Simulation summary

Formula, Symmetry, System, Method, Remark, E_vac − E_CBM [eV], lab value
Ga2AlAs3 (100) surface, "Imm2, orthorhombic", d_slab = 6.0 Å, DFT (PBEsol), -, 5.0, -
CsTlClI (110) surface, "P4mm, tetragonal", d_slab = 17.1 Å, DFT (r2SCAN), -, 1.9, -
ScGaO3, Pnma, "(001) surface, 7.5 Å film", DFT (r2SCAN), -, 3.4, -
Sc3In2N5 (110) surface, "I4/mmm, tetragonal", d_slab = 9.1 Å, DFT (PBEsol), -, 3.1, -
WMoO4, -, atomically thin sheet, HSE06@PBE, -, 4.9, -
Ga2SeS, "R3m, rhombohedral", "atomically thin sheet, number of layers: 1", HSE06@PBE, doubtful, 3.4, -
GaAl2N2As, P21, "(100) surface, 15.5 Å film", DFT (PBE), -, 3.8, -
zincblende ZnSe (110) surface, -, d_slab = 4.0 Å, HSE06@PBE, -, 3.1, "electron affinity = 4.12 eV ((110) face, photoemission ionisation energy minus band gap)"